Formula; Symmetry; System; Method; Result; experiment
tin chloride (SnCl2); -; sheet; HSE03; theoretical band gap Eg 3.0 eV; -
Na2CO3; C2/m; -1% biaxial strain in the (010) plane; r2SCAN; volume 11 Å³ per atom; unstrained Na2CO3 (C2/m): volume = 11.39 Å³/atom (110 K, diffraction)
AlB3N2P2; P3m1, trigonal; -2.4% (0001) biaxial strain; r²SCAN+D3(BJ); out-of-plane strain ε⊥ for the (0001) orientation 0.065 %; -
niobium titanium vanadium selenide (Nb2TiVSe8); C2/m, monoclinic; -; HSEsol; theoretical band gap Eg 0.0 eV; -